We ran GGA-PBEsol on Rb2ScAgBr6 [P4/mmm, No. 123] (P4/mmm order with 67% unlike pairs) and found that its computed band gap is 1.89 eV. We ran GGA-PBEsol on NaScMn4As4 [C2/m] (+2% biaxial strain in the (010) plane) and found that its computed band gap is 0.00 eV. When Na3OCl [Pm-3m] (+2% biaxial strain in the (111) plane) is calculated with HSE06@PBE, the computed band gap is 3.54 eV. We ran r²SCAN on ordered BiIn0.5Ga0.5O3 [P-6m2, No. 187] and found that its computed band gap is 1.61 eV. When ordered MoS0.5Se1.5 [P-3m1, No. 164] is calculated with DFT-LDA, the computed band gap is 0.36 eV. When ZrTi2CoSi4 [Pm, No. 6] is calculated with WC, the computed band gap is 0.00 eV. When WMoTeSe3 [P1] is calculated with GW (G0W0@PBE), the computed band gap is 1.21 eV. We ran PBEsol0 on FeSi-type RuSi [P213] (at 4.5 GPa) (remark: doubtful: the step to a band edge, which was taken from another method's bands, may not hold here) and found that its computed band gap is 1.33 eV. When RuSi (P213) at ambient pressure is measured, the band gap is 0.31 eV (activated resistivity). When Mg8S7Se [P3m1] is calculated with GGA-PBEsol, the computed band gap is 2.66 eV. When GaAs (-1.5% biaxial strain in the (001) plane) is calculated with GGA-PBE, the computed band gap is 0.22 eV. As measured, unstrained GaAs (zincblende, F-43m) has a band gap of 1.4 eV. We ran GGA-PBEsol on ordered Ba0.5Sr0.5Zr0.5Ti0.5O3 [F-43m, No. 216] and found that its computed band gap is 2.36 eV. When Pb3ZrTi2O9 [Pmm2, No. 25] (-1% biaxial strain in the (001) plane) is calculated with r²SCAN, the computed band gap is 2.47 eV. We ran r²SCAN+rVV10 on ordered Hf0.5Ti0.5Ge [Cmmm, No. 65] (-1.5% uniaxial strain along [010]) and found that its computed band gap is 0.00 eV. When Mg5S2Se2Te [I-4m2] is calculated with PBE+D3(BJ), the computed band gap is 1.83 eV. When In2CuSn [Fm-3m, No. 225] is calculated with GGA-PBE, the computed band gap is 0.00 eV. We ran GW (G0W0@PBE) on beta-Zn2V2O7 [C2/m] (-1.2% uniaxial strain along [100]) and found that its computed band gap is 3.64 eV. When Mn2Ir3Au3 [P-4m2, No. 115] is calculated with r²SCAN, the computed band gap is 0.00 eV. When ordered Si0.5Ge0.5 [Pmma, No. 51] is calculated with HSE, the computed band gap is 0.91 eV. Measurements on Si0.5Ge0.5 (alloy, amorphous) find an optical gap of 1.45 eV (film, hydrogenated a-Si,Ge:H, about 50 at.% Ge, glow discharge, Tauc plot). When ordered Ge0.5Si0.5O2 [Cmmm, No. 65] is calculated with PBEsol+U, the computed band gap is 3.05 eV. When InBN2 [P3m1, No. 156] is calculated with WC, the computed band gap is 0.80 eV. We ran HSE06@PBE on GeBi4Te7 [P-3m1, No. 164] (-2.25% uniaxial strain along [1-100], other dimensions held) and found that its computed band gap is 0.63 eV. As measured, unstrained GeBi4Te7 (P-3m1) has a band gap of 0.21 eV (electrical resistivity). When ordered Hf0.5Zr0.5Se2 [C2/m, No. 12] (+1.5% biaxial strain in the (100) plane) is calculated with rev-vdW-DF2, the computed band gap is 0.38 eV. We ran GW (G0W0@PBE) on LiLaO2 [P4/mmm, No. 123] and found that its computed band gap is 1.79 eV. When RbLaO2 [R-3m] is calculated with HSE06@PBE, the computed band gap is 4.88 eV. We ran r²SCAN on ordered Mg0.5Cd1.5CuO3 [P3m1, No. 156] (-0.8% biaxial strain in the (0001) plane) and found that its computed band gap is 0.00 eV. When Zr3WN4 [P-6m2] is calculated with r²SCAN, the computed band gap is 0.00 eV. We ran GW (G0W0@PBE) on ZrPCl [P-4m2] and found that its computed band gap is 1.06 eV. When hexagonal La2O3 [P-3m1, No. 164] is calculated with GW (G0W0@PBE), the computed band gap is 5.40 eV. In the lab, it shows a band gap of 5.7 eV. We ran revPBE on HfWMo2N4 [P2/m, No. 10] (at 4 GPa) and found that its computed band gap is 0.00 eV. We ran GGA-PBE on KBiO2 [R-3m, No. 166] and found that its computed band gap is 0.93 eV. We ran GGA-PBEsol on ordered Cd0.25Zn0.75S [P-43m, No. 215] and found that its computed band gap is 1.72 eV. Experiment gives Cd0.25Zn0.75S (alloy, P63mc) a band gap of 3.2 eV (film, optical absorption). When Ta2Sn [P6_3/mmc, No. 194] is calculated with GGA-PBE, the computed band gap is 0.00 eV.